2H-MoTe2 (P63/mmc), Te-site Se (Se_Te), 2.78% Se substitution
functional: r²SCAN+rVV10
calculated widest gap in the density of states around E_F: 0.872 eV
calculated occupied-unoccupied gap: 0.872 eV
lab value: undoped MoTe2 (2H, P63/mmc): band gap = 0.86 eV (300 K, near-infrared transmission in diamond anvil cell)

LaAuOS (Cmme), O-site N (N_O), 1-in-8 replacement
functional: HSE06
calculated widest gap in the density of states around E_F: 1.523 eV
calculated occupied-unoccupied gap: 0.000 eV